Relaxed structures from a DFT study of interstitial Ru in MgAl2O4 (Fd-3m)

They can include metastable forms and reference structures, such as a clean host or a free molecule. Learned potentials proposed many of the starting structures, and made any amorphous part.

A periodic cell (Al52Mg26O104Ru, charge +1, atomic moments summing to 1 μB), relaxed in r2SCAN:
183
Lattice="12.1271 4.0424 0 4.0424 0 12.1271 0 -12.1271 4.0424" pbc="T T T"
Mg 9.081 1.002 1.002
O 1.914 -2.138 1.904
O 9.969 -2.116 1.9
O 4.116 0.11 1.926
O 12.246 0.105 1.905
Al 2.025 -4.049 2.021
Al 8.066 -2.008 2.013
Al 12.124 2.009 2.002
O 3.931 -4.165 2.139
O 6.162 -1.909 2.108
O 7.943 -0.116 2.105
Al 6.021 0.016 2.052
O 10.204 2.103 2.111
Mg 7.053 -5.05 3.014
Mg 3.031 -1.034 3.037
Mg 11.11 -1 3.021
O 6.149 -8.2 3.923
O 3.923 -5.965 3.933
O 11.989 -5.961 3.934
O 2.127 -4.16 3.929
O 10.198 -4.164 3.928
O 7.96 -1.914 3.918
O 6.156 -0.124 3.934
O 11.999 2.108 3.91
Al 8.057 -8.105 4.023
Al 2.013 -6.067 4.037
Al 10.068 -6.096 3.99
Al 12.111 -4.049 4.034
Al 6.054 -2.034 4.042
Al 8.064 -0.004 4.031
Al 10.08 2.011 4.02
Al 6.018 -10.079 4.063
O 9.962 -8.014 4.109
O 8.157 -6.193 4.113
Al 4.036 -4.058 4.054
O 12.215 -2.137 4.146
O 9.97 0.106 4.13
O 8.171 1.899 4.136
O 4.112 -10.2 4.159
O 1.887 -7.979 4.154
O 5.951 -3.94 4.155
O 4.15 -2.15 4.159
O 1.909 0.066 4.156
Mg 0.997 -11.134 5.04
Mg 9.087 -3.024 5.038
Mg 13.149 1.027 5.025
Mg 5.049 -7.073 5.052
Mg 5.045 0.998 5.061
O 8.154 -8.01 5.923
O 9.913 -6.262 5.863
O 1.891 -6.172 5.944
O 8.173 0.107 5.938
O 9.97 1.921 5.928
O 5.925 -10.207 5.969
Al 10.07 -8.145 6.023
Al 8.043 -6.094 6.029
O 4.146 -3.949 5.969
O 12.22 -3.932 5.981
O 5.955 -2.143 5.959
Al 12.122 -1.965 6.033
Al 10.078 0.026 6.035
Al 4.025 -10.107 6.072
O 11.992 -8.217 6.145
Al 2.055 -8.092 6.05
Al 6.06 -4.047 6.066
Al 4.039 -2.037 6.072
O 11.992 -0.054 6.126
Al 14.143 4.015 6.061
O 2.118 -10.017 6.159
O 3.945 -8.199 6.164
O 6.17 -5.954 6.173
O 7.993 -4.163 6.168
O 2.127 -1.928 6.183
O 10.206 -1.891 6.156
O 3.926 -0.125 6.175
Mg 10.984 -5.267 6.946
Mg 7.05 -9.1 7.078
Mg 3.002 -5.075 7.101
Mg 7.069 -1.01 7.073
O 2.208 -8.255 7.94
O 10.187 -8.218 7.943
O 11.972 -1.73 7.942
O 10.173 -0.048 7.944
O 3.943 -10.021 7.972
O 8 -5.954 7.959
O 6.197 -4.151 7.974
Al 10.081 -1.951 8.046
O 3.931 -1.913 7.984
Al 12.108 0.087 8.03
Al 2.037 -10.153 8.071
Al 4.046 -8.084 8.096
Al 12.114 -8.148 8.072
Al 6.067 -6.065 8.088
Al 8.092 -4.049 8.07
Al 4.035 0.002 8.078
Al 14.153 2.025 8.09
O 5.956 -7.968 8.197
O 12.196 -6.303 8.167
O 4.167 -6.165 8.196
O 10.059 -3.92 8.193
Ru 12.318 -3.921 8.211
O 8.218 -2.127 8.201
O 5.948 0.111 8.191
O 14.03 0.136 8.203
O 12.218 1.92 8.223
Mg 9.09 -7.101 9.09
Mg 5.07 -3.03 9.083
Mg 9.057 1.036 9.089
Mg 12.521 -2.214 9.832
O 4.161 -7.969 10.001
O 12.226 -8.025 10.004
O 5.967 -6.168 9.992
O 14.012 -6.204 9.984
O 8.223 -3.918 9.989
O 10.098 -2.119 9.994
O 12.232 0.002 10.013
O 4.143 0.109 9.989
O 14.011 1.903 10.012
Al 8.061 -10.106 10.093
Al 6.057 -8.083 10.105
Al 4.053 -6.065 10.098
Al 12.119 -6.131 10.114
Al 10.087 -4.071 10.138
Al 8.085 -2.01 10.109
Al 6.055 -0.001 10.095
Al 14.209 0.038 10.118
Al 12.105 2.012 10.124
O 6.16 -9.996 10.208
O 7.964 -8.198 10.211
O 10.215 -5.966 10.211
O 3.965 -4.134 10.22
O 6.185 -1.913 10.207
O 7.984 -0.111 10.22
O 10.199 2.105 10.224
O 12.017 -4.17 10.291
O 14.315 -1.86 10.254
Mg 2.997 -9.081 11.08
Mg 11.086 -9.116 11.118
Mg 7.081 -5.052 11.11
Mg 15.165 3.017 11.108
Mg 10.97 -0.883 11.246
O 7.953 -9.993 12.004
O 6.165 -8.196 12.013
O 14.251 -8.208 12.019
O 12.005 -5.981 12.029
O 3.961 -5.945 12.028
O 10.209 -4.166 12.03
O 7.992 -1.906 12.008
O 6.16 -0.119 12.005
O 14.283 -0.092 12.033
O 11.981 2.099 12.012
Al 6.045 -10.102 12.115
Al 8.067 -8.089 12.121
Al 10.093 -6.085 12.136
Al 4.068 -4.04 12.128
O 12.238 -2.117 12.114
Al 6.068 -2.028 12.121
Al 8.037 0.021 12.147
O 4.131 -10.211 12.222
O 9.979 -7.989 12.235
O 8.189 -6.177 12.233
Al 12.133 -4.083 12.161
O 5.975 -3.931 12.236
O 14.037 -3.922 12.249
O 4.165 -2.136 12.226
Al 14.205 -2.004 12.152
O 9.913 0.169 12.298
Mg 5.057 -7.085 13.139
Mg 13.127 -7.104 13.141
Mg 9.076 -3.047 13.146
O 5.938 -10.218 14.031
O 8.181 -7.984 14.032
O 9.984 -6.186 14.036
O 12.219 -3.908 14.024
Al 4.03 -10.108 14.134
Al 10.087 -8.098 14.143
Al 8.075 -6.073 14.149
Al 14.145 -4.038 14.146
O 14.239 -5.953 14.238
O 3.92 -8.194 14.259
O 11.993 -8.215 14.252
O 6.168 -5.961 14.259
Mg 7.05 -9.09 15.153

A periodic cell (Al52Mg26O104Ru, charge +1, atomic moments summing to 1 μB), relaxed in r2SCAN:
183
Lattice="12.1271 4.0424 0 4.0424 0 12.1271 0 -12.1271 4.0424" pbc="T T T"
Mg 9.091 1.004 0.994
O 1.901 -2.129 1.938
O 9.992 -2.129 1.908
O 4.148 0.121 1.905
O 12.236 0.122 1.945
Al 2.015 -4.03 2.038
Al 8.084 -2.011 2.006
Al 6.059 0.008 2.009
Al 12.096 2.052 1.987
O 6.17 -1.899 2.12
O 7.963 -0.097 2.116
O 10.18 2.158 2.099
O 3.937 -4.162 2.166
Mg 7.099 -5.049 3.002
Mg 3.039 -1 3.033
Mg 11.088 -1.008 3.035
O 6.231 -8.26 3.858
O 12.004 -5.953 3.929
O 10.2 -4.153 3.923
O 7.985 -1.888 3.914
O 6.169 -0.091 3.915
O 11.929 2.219 3.857
Al 8.112 -8.109 4.006
Al 1.991 -6.098 4.034
Al 10.092 -6.061 4.031
O 3.945 -5.953 4.048
O 2.141 -4.153 4.005
Al 12.105 -4.053 4.038
Al 4.112 -4.008 4.029
Al 6.09 -1.996 4.025
Al 8.074 0.019 4.025
Al 10.046 2.058 4.015
O 9.991 -7.967 4.136
O 8.168 -6.186 4.144
O 6.017 -3.906 4.12
O 1.899 0.111 4.144
O 9.973 0.139 4.133
O 8.167 1.928 4.149
O 4.153 -10.197 4.151
O 1.897 -7.99 4.156
O 4.172 -2.118 4.153
O 12.222 -2.129 4.16
Mg 5.184 -7.204 4.916
Mg 12.92 1.137 4.931
Mg 1.013 -11.102 5.04
Mg 9.075 -3.036 5.032
Mg 5.063 1.019 5.055
O 5.947 -10.193 5.931
O 8.163 -7.974 5.925
O 9.976 -6.17 5.937
O 4.335 -3.904 5.921
O 6.01 -2.087 5.938
O 8.171 0.13 5.944
O 9.974 1.938 5.936
Al 10.086 -8.069 6.043
O 1.89 -6.251 5.963
O 12.207 -3.946 5.95
Al 4.055 -10.101 6.053
O 11.997 -8.159 6.143
Al 1.979 -8.122 6.078
Al 8.076 -6.085 6.05
Al 6.151 -3.991 6.055
Al 4.1 -1.993 6.068
Al 12.058 -2.032 6.065
O 11.887 -0.086 6.142
Al 10.043 0.01 6.06
O 2.154 -9.985 6.164
O 3.947 -8.072 6.184
O 6.071 -5.975 6.178
O 7.985 -4.183 6.164
O 2.131 -1.94 6.167
O 10.164 -1.922 6.172
O 3.927 -0.105 6.161
Ru 2.143 -4.17 6.263
Mg 3.845 -5.795 6.465
Mg 7.066 -9.091 7.068
Mg 11.086 -5.059 7.072
Mg 7.091 -0.986 7.094
O 10.176 -8.155 7.948
O 3.947 -9.987 7.957
O 2.139 -8.209 7.981
O 7.968 -5.972 7.956
O 6.201 -4.164 7.975
O 3.935 -1.902 7.963
O 11.985 -1.901 7.958
O 10.17 -0.115 7.98
Al 2.024 -10.107 8.09
Al 4.059 -8.111 8.15
Al 12.094 -8.035 8.055
Al 8.089 -4.051 8.099
Al 10.079 -2.021 8.089
Al 4.039 0.004 8.085
Al 12.079 0.012 8.109
Al 14.141 2.034 8.126
O 5.974 -7.994 8.228
O 12.237 -6.156 8.185
Al 6.103 -6.08 8.152
O 9.983 -3.937 8.197
O 8.179 -2.143 8.2
O 5.947 0.111 8.2
O 12.216 1.924 8.191
O 4.203 -6.215 8.258
O 13.978 0.142 8.28
Mg 9.081 -7.068 9.11
Mg 5.032 -3.061 9.072
Mg 13.151 -2.997 9.069
Mg 9.071 1.002 9.103
O 4.159 -7.988 10.033
O 12.229 -7.979 9.976
O 5.972 -6.181 10.036
O 14.038 -6.176 9.992
O 8.193 -3.945 10.004
O 9.981 -2.136 9.999
O 4.14 0.107 9.995
O 12.212 0.109 10.014
O 14.034 1.92 10.015
Al 8.072 -10.09 10.112
Al 6.065 -8.089 10.14
Al 14.141 -8.079 10.099
Al 4.041 -6.059 10.125
Al 12.124 -6.052 10.102
Al 10.107 -4.038 10.107
Al 8.069 -2.033 10.112
Al 6.048 -0.014 10.108
Al 14.15 -0.015 10.116
Al 12.127 2.009 10.098
O 6.168 -9.993 10.234
O 7.97 -8.186 10.237
O 10.215 -5.949 10.215
O 3.94 -4.156 10.237
O 12.021 -4.14 10.204
O 6.156 -1.929 10.218
O 14.263 -1.919 10.233
O 7.957 -0.12 10.223
O 10.215 2.113 10.188
Mg 3.021 -9.1 11.13
Mg 11.098 -9.085 11.112
Mg 7.076 -5.043 11.142
Mg 11.103 -1.021 11.118
Mg 15.161 3.03 11.121
O 7.968 -9.991 12.029
O 6.175 -8.196 12.046
O 14.253 -8.198 12.001
O 3.939 -5.953 12.039
O 12.015 -5.949 12.011
O 10.215 -4.152 12.02
O 7.963 -1.919 12.027
O 6.164 -0.116 12.022
O 14.265 -0.115 12.027
O 12.026 2.112 11.997
Al 6.057 -10.108 12.141
Al 8.078 -8.082 12.141
Al 10.104 -6.055 12.127
Al 4.041 -4.049 12.138
Al 12.131 -4.033 12.117
Al 6.059 -2.026 12.132
Al 14.15 -2.023 12.129
Al 8.071 -0.003 12.126
Al 10.121 1.987 12.093
O 4.144 -10.219 12.242
O 9.986 -7.965 12.233
O 14.038 -3.931 12.237
O 4.152 -2.135 12.242
O 12.236 -2.126 12.232
O 9.981 0.105 12.229
O 8.192 -6.167 12.259
O 5.955 -3.935 12.27
Mg 13.142 -7.071 13.123
Mg 9.095 -3.034 13.141
Mg 5.055 -7.07 13.154
O 5.941 -10.226 14.046
O 12.239 -3.922 14.025
Al 4.032 -10.109 14.148
Al 10.127 -8.108 14.111
O 8.2 -7.968 14.065
O 9.993 -6.181 14.056
Al 14.144 -4.038 14.139
O 12.033 -8.205 14.227
Al 8.096 -6.069 14.157
O 3.929 -8.192 14.262
O 6.188 -5.949 14.298
O 14.249 -5.95 14.253
Mg 7.058 -9.105 15.15

A periodic cell (Al24Mg12O48Ru, charge -2), relaxed in r2SCAN with forces of up to 0.32 eV/Å left:
85
Lattice="-8.0847 -4.0424 4.0424 -4.0424 4.0424 8.0847 -4.0424 8.0847 -4.0424" pbc="T T T"
Al -4.05 6.047 -2.027
Al -6.055 8.1 -2.004
O -5.968 6.167 -1.927
O -4.17 6.16 -0.134
O -5.955 7.966 -0.115
Al -2.01 2.031 0.021
O -9.998 3.936 -0.031
Al -8.041 4.042 -0.002
Al -6.036 6.048 -0.017
O -6.11 4.134 0.077
O -7.926 5.949 0.092
O -3.832 2.151 0.346
Mg -3.115 4.847 0.96
Mg -7.018 9.121 1.009
Mg -11.128 5.071 1.075
Mg -7.158 1.085 1.218
O -10.236 1.86 1.866
O -7.903 4.179 1.87
O -6.136 5.96 1.899
Al -10.014 8.07 1.918
O -8.242 -0.241 2.04
O -3.904 0.152 1.975
O -2.067 1.912 1.987
Al -6.02 4.048 2.026
Al -8.04 6.071 2.01
O -9.922 6.222 2.039
Al -3.981 2.077 2.125
O -5.849 2.171 2.093
O -12.287 3.903 2.078
O -8.136 7.991 2.11
O -4.17 3.967 2.265
Mg -9.052 3.032 2.849
Mg -5.013 -1.057 2.992
Mg -4.984 7.073 3.011
O -7.829 1.721 3.604
O -10.311 4.306 3.734
O -8.189 -1.948 3.924
O -9.949 -0.153 3.878
Al -8.039 -0.042 3.946
O -8.222 6.189 3.905
O -9.994 8.022 3.86
Al -6.079 2.005 3.976
O -4.167 2.126 3.994
O -6.002 3.916 3.966
Al -12.139 4.099 4.02
Al -10.165 6.119 3.951
Al -8.077 8.072 4.024
O -6.063 0.086 4.089
Al -4.079 4.024 4.132
O -12.104 6.073 4.061
O -6.18 8.165 4.124
O -8 9.977 4.145
Ru -9.784 2.743 5.089
Mg -7.248 4.946 5.087
Mg -11.102 9.061 5.08
O -7.807 0.003 5.84
O -6.204 1.913 5.911
O -12.184 4.349 5.935
O -10.396 6.16 5.878
O -7.986 8.171 5.937
O -4.015 4.146 6.044
Al -12.243 6.176 5.977
Al -6.077 8.015 6.032
Al -8.054 1.807 6.228
O -5.995 6.111 6.161
O -14.1 6.214 6.248
O -12.3 8.036 6.207
Al -14.226 8.099 6.176
Al -10.183 4.411 6.435
O -9.855 1.189 6.472
O -8.404 4.854 6.585
Mg -9.187 -0.775 7.005
Mg -8.998 6.915 7.038
Mg -5.125 3.012 7.116
O -12.236 6.195 8.009
Al -10.138 1.945 8.117
O -8.161 2.217 8.052
Al -14.153 6.04 8.1
O -12.03 1.864 8.215
O -10.08 3.933 8.209
Al -8.124 4.164 8.205
O -6.213 4.184 8.22
O -10.29 -0.029 8.418
O -10.252 1.882 10.044
Al -12.186 1.975 10.103

A periodic cell (Al24Mg12O48Ru, charge -2), relaxed in r2SCAN with forces of up to 0.31 eV/Å left:
85
Lattice="-8.0847 -4.0424 4.0424 -4.0424 4.0424 8.0847 -4.0424 8.0847 -4.0424" pbc="T T T"
Al -3.965 6.032 -1.994
O -5.974 6.061 -1.814
Al -6.444 7.827 -1.671
Al -2.281 2.104 -0.219
O -9.95 3.918 -0.171
O -4.123 6.062 -0.07
Al -8.089 4.04 -0.004
O -4.159 1.959 0.064
O -8.012 5.943 0.133
Al -5.995 5.944 0.133
O -6.007 7.779 0.119
O -6.22 4.114 0.174
Mg -6.993 1.069 0.956
Mg -10.871 5.072 1.004
Mg -7.085 9.121 1.036
Ru -1.042 1.187 1.509
O -2.434 2.748 1.658
O -10.112 1.884 1.837
O -4.096 0.102 1.873
O -8.045 4.149 1.937
O -8.056 -0.061 2.044
Al -4.098 2.139 1.989
O -6.235 5.909 1.996
Al -6.162 4.035 2.132
Al -8.083 6.082 2.081
Al -10.081 8.136 2.064
O -5.991 2.163 2.184
O -11.79 3.766 2.17
O -4.345 4.065 2.201
O -9.932 6.227 2.193
O -8.168 7.991 2.176
Mg -5.043 7.038 3.016
Mg -5.191 -1.048 3.076
Mg -9.143 3.011 3.077
O -9.888 -0.035 3.74
O -7.75 -1.787 3.809
O -4.127 2.161 3.916
Al -8.01 0.01 4.008
O -5.994 3.921 4.029
Al -12.141 4.08 3.976
O -8.161 6.168 4.011
O -9.964 7.991 3.98
O -7.944 1.905 4.142
Al -6.038 2.045 4.105
Al -4.062 4.07 4.061
Al -10.084 6.066 4.086
Al -8.052 8.088 4.06
O -6.142 8.225 4.082
O -6.078 0.193 4.211
O -10.243 4.171 4.16
O -11.979 6.012 4.226
O -7.967 9.998 4.159
Mg -11.142 9.108 5.016
Mg -11.048 0.753 5.093
Mg -7.043 4.987 5.26
O -12.052 4.145 5.934
O -7.923 8.194 5.944
O -7.931 0.147 5.96
O -6.136 1.942 6.008
Al -8.096 2.022 6.031
O -8.406 3.857 6.004
Al -10.197 3.975 6.01
O -3.896 4.174 5.956
O -10.227 5.941 5.978
O -5.85 6.312 6.046
Al -12.115 6.065 6.064
O -10.048 2.037 6.154
O -14.024 6.187 6.153
O -12.203 7.984 6.165
Mg -9.185 7.172 6.998
Mg -9.087 -1.008 7.068
Mg -5.058 3.186 7.203
O -6.534 4.35 7.378
O -8.198 2.152 7.932
O -10.058 3.897 7.911
O -12.215 6.179 7.947
Al -10.107 1.991 8.032
Al -8.195 4.075 7.951
Al -14.139 6.077 8.048
O -10.213 0.097 8.187
O -11.997 1.916 8.19
O -10.127 1.885 9.902
Al -14.001 4.101 10.001
Al -10.083 0.001 10.064
Al -12.034 2.066 10.085

A periodic cell (Al24Mg12O48Ru, charge +2), relaxed in r2SCAN with forces of up to 0.28 eV/Å left:
85
Lattice="-8.0847 -4.0424 4.0424 -4.0424 4.0424 8.0847 -4.0424 8.0847 -4.0424" pbc="T T T"
Al -4.035 6.078 -2.038
O -6.038 6.194 -1.919
O -9.975 3.956 -0.083
O -4.152 6.194 -0.135
O -5.976 7.978 -0.137
Al -2.041 2.044 -0.01
Al -8.076 4.023 0.043
Al -6.011 6.032 0.001
O -3.961 1.917 0.102
O -6.167 4.182 0.132
O -7.95 5.986 0.135
Mg -7.063 1.003 1.044
Mg -11.112 5.098 0.977
Mg -6.36 8.545 1.72
O -3.934 0.141 1.922
O -10.21 1.905 1.894
O -2.159 1.925 1.89
O -7.963 4.174 1.928
O -6.176 6.062 1.913
Al -10.105 0.007 2.041
Al -1.984 0.052 1.964
Al -4.074 2.081 1.993
Al -6.06 4.053 2.048
O -8.224 -0.108 2.117
O -5.982 2.169 2.124
O -12.238 3.947 2.117
O -4.167 3.968 2.144
Al -8.115 6.026 2.065
O -9.998 6.159 2.143
O -8.214 7.961 2.112
Mg -4.48 -1.722 2.323
Mg -9.103 3.033 3.031
Mg -4.959 6.967 3.146
O -8.228 -1.895 3.936
O -10.022 -0.097 3.928
O -4.223 2.131 3.895
O -5.97 3.954 3.945
O -8.183 6.172 3.943
O -9.949 7.93 3.904
Al -8.102 -0.003 4.035
Ru -4.096 0.053 4.041
Al -12.093 4.064 4.009
Al -10.098 6.043 4.039
O -6.189 8.23 4.004
Al -6.126 2.062 4.051
Al -4.045 4.004 4.084
Al -8.09 8.083 4.074
O -6.187 0.162 4.204
O -8.012 1.909 4.159
O -10.227 4.141 4.181
O -12.006 5.973 4.164
O -7.988 10 4.161
Mg -11.003 9.024 4.932
Mg -11.118 1.016 5.052
Mg -7.087 5.042 5.084
O -12.159 4.17 5.939
O -7.974 8.205 5.946
O -8.012 0.107 5.982
O -6.236 1.916 6.005
O -3.959 4.132 5.982
O -10.233 5.955 5.96
Al -6.124 -0.003 6.076
Al -8.119 2.012 6.062
Al -10.127 4.039 6.082
Al -12.097 6.135 6.075
O -10.02 2.13 6.203
O -8.223 3.911 6.184
O -5.975 6.196 6.161
O -13.976 6.254 6.208
O -12.216 8.137 6.198
Mg -9.143 -1.037 7.09
Mg -5.069 3.019 7.068
Mg -9.106 7.086 7.079
O -10.036 3.927 7.967
Al -8.113 4.079 8.045
O -12.201 6.203 7.978
Al -10.157 1.992 8.09
O -8.236 2.152 8.128
Al -14.133 6.124 8.114
O -10.228 0.089 8.21
O -12.011 1.852 8.247
O -6.206 4.161 8.178
O -10.277 1.879 10.001
Al -10.168 -0.01 10.111
Al -12.138 2.013 10.137

A periodic cell (Al24Mg12O48Ru), relaxed in r2SCAN with forces of up to 0.32 eV/Å left:
85
Lattice="-8.0847 -4.0424 4.0424 -4.0424 4.0424 8.0847 -4.0424 8.0847 -4.0424" pbc="T T T"
Al -4.028 6.042 -2.059
O -5.934 6.17 -1.976
O -4.121 6.152 -0.157
O -5.894 7.941 -0.201
Al -2.012 1.975 -0.07
O -9.976 3.94 -0.093
Al -6.057 6.086 -0.089
O -3.909 1.888 0.046
Al -8.07 4.054 -0.018
O -6.144 4.209 0.016
O -7.969 5.948 0.114
Mg -7.084 0.988 0.954
Mg -11.119 5.071 0.978
Mg -6.757 8.919 1.157
O -2.061 1.853 1.771
O -6.115 6.008 1.817
Al -1.983 -0.017 1.938
O -3.925 0.115 1.875
O -10.206 1.893 1.887
O -5.958 2.272 1.89
O -7.917 4.139 1.912
Al -5.945 4.181 1.852
Al -3.962 2.02 1.965
Al -8.061 6.042 2.04
O -12.188 3.905 2.09
O -4.092 3.943 2.093
O -8.155 -0.095 2.157
O -9.996 6.063 2.223
Al -10.349 7.891 2.195
O -8.055 7.863 2.229
Mg -9.204 3.094 2.959
Mg -5.045 -0.953 3.091
Mg -5.031 7.03 3.055
Al -6.491 2.446 3.591
O -3.435 2.22 3.814
O -5.954 4.147 3.773
O -8.227 -1.961 3.896
O -10.012 -0.135 3.892
Al -12.108 4.017 4.012
Al -3.958 4.061 4.026
O -8.186 6.11 3.974
O -10.003 7.864 4.014
Al -8.148 -0.073 4.085
O -8.097 1.918 4.13
Al -10.082 5.992 4.109
Al -8.058 8.037 4.057
O -7.951 9.956 4.137
O -10.23 4.115 4.191
O -12.024 5.927 4.167
O -6.12 8.185 4.157
O -6.332 -0.225 4.38
Ru -4.993 1.359 4.686
Mg -11.066 1.02 5.011
Mg -11.12 9.09 5.027
Mg -7.064 5.057 5.092
O -3.927 4.151 5.939
O -7.95 8.171 5.938
O -8.176 0.034 6.008
O -12.055 4.142 5.954
O -10.214 5.905 5.988
Al -8.153 1.954 6.122
Al -10.121 4.006 6.081
Al -12.105 6.071 6.077
O -5.924 6.179 6.132
Al -14.123 8.113 6.081
O -10.027 2.131 6.195
O -8.183 3.879 6.15
O -13.983 6.207 6.215
O -12.209 7.984 6.181
O -6.333 1.668 6.266
Mg -5.037 2.937 7.013
Mg -9.082 7.063 7.049
Mg -9.28 -1.124 7.164
O -8.225 2.141 8.014
O -9.988 3.936 7.965
O -12.216 6.192 7.981
Al -10.09 2.048 8.133
Al -8.069 4.022 8.062
O -6.166 4.098 8.115
Al -14.129 6.064 8.086
O -10.144 0.207 8.247
O -11.98 1.929 8.213
O -10.207 1.946 10.049
Al -12.102 2.019 10.11
Al -14.122 4.037 10.091

A periodic cell (Al52Mg26O104Ru, charge +2), relaxed in r2SCAN:
183
Lattice="12.1271 4.0424 0 4.0424 0 12.1271 0 -12.1271 4.0424" pbc="T T T"
Mg 9.096 1.01 1.009
O 1.918 -2.126 1.914
O 9.975 -2.115 1.903
O 4.12 0.118 1.939
O 12.252 0.113 1.915
Al 2.03 -4.044 2.027
Al 8.073 -1.998 2.025
Al 12.137 2.019 2.015
O 3.935 -4.162 2.143
O 6.172 -1.9 2.114
O 7.958 -0.108 2.113
Al 6.03 0.023 2.062
O 10.22 2.118 2.127
Mg 7.055 -5.045 3.017
Mg 3.025 -1.018 3.049
Mg 11.121 -1.005 3.02
O 6.157 -8.205 3.919
O 3.929 -5.968 3.935
O 11.994 -5.96 3.936
O 2.126 -4.164 3.935
O 10.21 -4.166 3.937
O 7.969 -1.906 3.925
O 6.171 -0.114 3.943
O 12.014 2.129 3.925
Al 8.062 -8.113 4.02
Al 2.025 -6.07 4.032
Al 10.065 -6.105 3.977
Al 12.117 -4.06 4.008
Al 6.058 -2.025 4.046
Al 8.082 0 4.04
Al 10.102 2.018 4.036
Al 6.027 -10.08 4.064
O 9.968 -8.021 4.105
O 8.155 -6.199 4.105
Al 4.039 -4.054 4.054
O 12.218 -2.159 4.148
O 1.883 0.113 4.147
O 9.998 0.105 4.145
O 8.2 1.905 4.149
O 4.119 -10.195 4.164
O 1.885 -7.99 4.155
O 5.954 -3.933 4.157
O 4.149 -2.141 4.159
Mg 1.016 -11.123 5.039
Mg 5.059 -7.076 5.049
Mg 9.088 -3.022 5.036
Mg 13.146 1.014 5.037
Mg 5.056 1.007 5.068
O 9.897 -6.277 5.843
O 8.156 -8.018 5.922
O 1.899 -6.184 5.941
O 10 1.91 5.945
O 5.934 -10.201 5.976
Al 2.08 -8.094 6.035
Al 10.071 -8.142 6.02
Al 8.033 -6.102 6.021
O 4.146 -3.943 5.965
O 12.233 -3.938 6.035
O 5.956 -2.14 5.961
Al 12.136 -1.982 6.013
Al 10.1 0.013 6.045
O 8.2 0.102 5.953
Al 4.041 -10.102 6.073
Al 6.058 -4.044 6.062
Al 4.039 -2.032 6.068
Al 2.021 -0.012 6.065
Al 8.081 2.019 6.061
O 2.132 -10.005 6.169
O 3.95 -8.19 6.178
O 11.999 -8.176 6.168
O 6.17 -5.952 6.173
O 8.002 -4.165 6.172
O 2.117 -1.914 6.175
O 10.228 -1.912 6.169
O 3.922 -0.118 6.169
O 12.022 -0.103 6.166
Mg 10.921 -5.244 6.892
Mg 7.063 -9.104 7.089
Mg 3.017 -5.08 7.091
Mg 7.072 -1.011 7.072
O 2.173 -8.229 7.941
O 3.949 -9.996 7.985
O 10.214 -8.178 7.953
O 8.006 -5.951 7.957
O 6.191 -4.151 7.973
O 3.925 -1.912 7.978
O 12.021 -1.887 7.975
O 10.228 -0.102 7.966
Al 2.08 -10.136 8.084
Al 4.057 -8.067 8.105
Al 12.116 -8.116 8.07
Al 6.071 -6.066 8.089
Al 8.066 -4.053 8.069
Al 10.072 -1.974 8.052
Al 4.037 0.002 8.077
Al 12.142 0.044 8.055
Al 14.152 2.02 8.086
O 5.966 -7.966 8.2
O 4.172 -6.164 8.2
O 12.237 -6.091 8.197
O 10.094 -3.928 8.197
Ru 12.286 -3.946 8.182
O 8.223 -2.141 8.199
O 5.953 0.106 8.191
O 14.039 0.115 8.202
O 12.223 1.897 8.218
Mg 9.091 -7.088 9.104
Mg 5.068 -3.024 9.082
Mg 9.083 1.018 9.081
Mg 12.525 -2.216 9.905
O 4.17 -7.966 10.004
O 12.218 -7.977 9.976
O 5.978 -6.167 9.994
O 14.026 -6.187 9.997
O 8.223 -3.923 9.982
O 10.102 -2.131 9.994
O 12.241 -0.036 10.002
O 4.145 0.107 9.987
O 14.013 1.891 10.006
Al 6.071 -8.085 10.109
Al 4.069 -6.062 10.106
Al 8.082 -2.008 10.114
Al 6.062 -0.001 10.095
Al 14.225 0.03 10.121
Al 12.112 2.012 10.118
O 6.178 -9.998 10.212
O 7.98 -8.2 10.217
Al 12.136 -6.11 10.153
O 10.228 -5.952 10.218
O 3.975 -4.132 10.226
Al 10.071 -4.069 10.154
O 12.023 -4.145 10.244
O 6.189 -1.913 10.209
O 7.996 -0.115 10.218
O 10.21 2.097 10.221
O 14.329 -1.869 10.256
Mg 3.017 -9.074 11.095
Mg 11.111 -9.105 11.118
Mg 7.079 -5.048 11.118
Mg 15.168 3.01 11.102
Mg 10.957 -0.879 11.248
O 7.973 -10 12.01
O 6.179 -8.2 12.015
O 14.243 -8.206 12.015
O 12.019 -5.955 12.03
O 3.973 -5.94 12.036
O 10.225 -4.153 12.029
O 8 -1.905 12.011
O 6.169 -0.116 12.006
O 14.29 -0.091 12.035
O 11.99 2.089 12.007
Al 6.059 -10.106 12.117
Al 8.08 -8.09 12.123
Al 10.095 -6.08 12.144
Al 4.075 -4.031 12.137
O 12.242 -2.116 12.103
Al 6.074 -2.022 12.128
O 4.142 -10.214 12.223
O 9.997 -7.982 12.233
O 8.198 -6.172 12.233
Al 12.138 -4.065 12.175
O 5.979 -3.923 12.244
O 14.037 -3.917 12.246
O 4.169 -2.124 12.239
Al 14.223 -2.001 12.16
Al 8.043 0.024 12.152
O 9.916 0.173 12.309
Mg 5.071 -7.086 13.137
Mg 13.131 -7.098 13.145
Mg 9.083 -3.04 13.157
O 5.945 -10.22 14.033
O 8.192 -7.982 14.031
O 9.993 -6.182 14.035
O 12.225 -3.899 14.032
Al 4.038 -10.113 14.13
Al 10.096 -8.099 14.141
Al 14.148 -4.037 14.146
O 3.924 -8.196 14.25
O 12 -8.219 14.246
Al 8.083 -6.072 14.15
O 14.245 -5.949 14.235
O 6.174 -5.962 14.261
Mg 7.061 -9.093 15.147
